## tetragonal S4Sc5Si (space group I4/m)
DFT-HSE06 results
mean atomic volume: 18.1 Å3/atom

## rhombohedral La2O6PbSn (space group R3)
r2SCANh results
theoretical Eg^dir: 3.993 eV
median optical excitation energy: 8.301 eV

## tetragonal AgAl4Ba2Pd3 (space group P-4m2)
DFT-r2SCAN results
E_form: -0.56 eV/atom

## KCdFBrCl (space group Cm)
DFT-HSE06 results
remark: doubtful: it includes the strain energy of another functional's geometry
relative energy vs. the Pm ordering with 57% heteroatomic pairs: 0.765 meV atom⁻¹

## SrNb2O6 (space group P-31m), -1.6% biaxial strain in the (0001) plane
DFT-HSE06 results
length of lattice vector a: 5.207 Å
lattice parameter c: 5.424 Å
mass density: 4.817 g/cc
mean nearest-neighbour distance: 2.031 Å
shortest Nb–neighbor distance in the first coordination shell: 1.966 Å
longest Nb–neighbour distance in the first coordination sphere: 1.966 Å
expt.: unstrained SrNb2O6 (monoclinic, P21/c): density = 5.11 g/cm³ (298 K)

## monoclinic C14H12F4Br2N2 (space group P21/c)
optB88-vdW results
electron effective mass m*: 2.92 m_e

## rhombohedral Br6CdPb2 (space group R-3m)
DFT-r2SCAN results
electron effective mass m*: 0.42 m_e

## CoCuSn2 (space group P-3m1)
DFT-r2SCAN results
length of lattice vector a: 4.001 Å
lattice parameter c: 5.079 Å
mass density: 8.489 g/cc
mean nearest-neighbour distance: 2.560 Å

## monoclinic ClGe2H4IK2 (space group Pm)
DFT-r2SCAN results
E_form: -0.51 eV/atom

## MgIn2Se4 (space group I422), at 4 GPa
PBEsol+D3 results
mean atomic volume: 22.9 Å3/atom

## orthorhombic Al2As3In2N (space group Pmm2), -1% axial strain in the [001] direction
GFN1-xTB (tight binding) results
remark: doubtful: it relaxed to a cell whose proportions differ from the given one's by over 8%
E(ε) − E(0): 0.094 meV atom⁻¹
uniaxial tensile stress (negative in compression): -0.076 GPa

## tetragonal ordered Tl2S2.5Te0.5 (space group I4/m)
DFT-r2SCAN results
electronic density of states near the Fermi level (within about 0.2 eV): 0.439 states/eV per atom

## tetragonal P2PbPd7 (space group I4/mmm), +2.4% equibiaxial strain in (001), other strain components zero
WC results
remark: doubtful
electronic density of states near the Fermi level (within about 0.2 eV): 0.499 states/eV per atom

## ZrTiCoIn (space group P4mm)
PBEsol+DMFT results
largest screened d-shell local moment in the paramagnetic phase: 0.311 μ_B
largest equal-time local magnetic moment of any d shell: 1.633 μ_B
quasiparticle mass enhancement: 1.273

## tetragonal CoCuRbTe2 (space group I-4m2)
DFT-PBEsol results
theoretical band gap Eg: 0.00 eV

## tetragonal CrNi4Pd2Pt (space group P4/mmm)
DFT (LDA) results
remark: not the ground state
frequency of the lowest Γ-point optical mode (negative values denote imaginary frequencies): 110.4 cm⁻¹

## trigonal Cd2Cl2Te (space group P-3m1)
DFT (LDA) results
mean atomic volume: 24.4 Å3/atom

## monoclinic Ag2CdS2Se2Si (space group C2), -1.6% axial strain in the [010] direction
DFT-PBEsol results
mh* (harmonic average over directions): 0.968 m_e
E(ε) − E(0): 0.559 meV atom⁻¹
uniaxial tensile stress (negative in compression): -0.452 GPa

## MnNi5Al (space group P4/mmm)
PET-OMat-S (machine-learned potential) results
remark: not the ground state
mean atomic volume: 12.2 Å3/atom

## BaSrGeS4 (space group P21/m)
DFT-PBEsol results
mh* (harmonic average over directions): 0.568 m_e

## monoclinic Au5InPd6 (space group P2/m)
DFT-PBEsol results
compression modulus: 180 GPa

## monoclinic HfNi3Si4 (space group Pm)
DFT-PBEsol results
length of lattice vector a: 4.971 Å
b: 3.467 Å
lattice parameter c: 6.511 Å
mass density: 7.148 g/cc
mean nearest-neighbour distance: 2.340 Å
conventional unit cell angle β: 104.8 deg

## triclinic C36H32O4 (space group P-1), P = 2 GPa
rVV10 results
mean atomic volume: 8.2 Å3/atom
expt.: C36H32O4 (P-1) at ambient pressure: volume = 9.75 Å³/atom (293 K, diffraction)

## Ti3MoCo4 (space group R-3m)
DFT-HSE06 results
remark: doubtful
magnetization M: 0.71 μB per atom

## monoclinic Hg3Pt2Se2Te3 (space group C2/m)
DFT-r2SCAN results
electronic density of states near the Fermi level (within about 0.2 eV): 0.451 states/eV per atom

## monoclinic Co5Ni7 (space group C2/m)
PET-OMat-S (machine-learned potential) results
mean atomic volume: 10.8 Å3/atom

## orthorhombic tungsten trisulfide (WS3) (space group Pbcn), P = 1.5 GPa
rev-vdW-DF2 results
theoretical band gap Eg: 0.69 eV

## trigonal Au4Bi3Ga3 (space group P3m1), ε_biax = -1% in the (0001) plane
DFT-r2SCAN results
length of lattice vector a: 4.409 Å
lattice parameter c: 13.86 Å
mass density: 11.56 g/cc
mean nearest-neighbour distance: 2.728 Å
shortest Bi–neighbor distance in the first coordination shell: 2.855 Å
longest Bi–neighbour distance in the first coordination sphere: 3.025 Å

## rhombohedral C2Si2Sn (space group R3m)
LDA (VWN) results
electronic density of states near the Fermi level (within about 0.2 eV): 0.135 states/eV per atom

## cubic AgScZn2 (space group Fm-3m)
SevenNet-l3i5 (machine-learned potential) results
compression modulus: 84 GPa

## monoclinic C8NbSi2Ti4W (space group Pm)
DFT-HSE06 results
electronic density of states near the Fermi level (within about 0.4 eV): 0.180 states/eV per atom

## triclinic selenium monosulfide (SeS) (space group P1), ε_biax = +1% in the (001) plane
DSH results
theoretical band gap Eg: 3.19 eV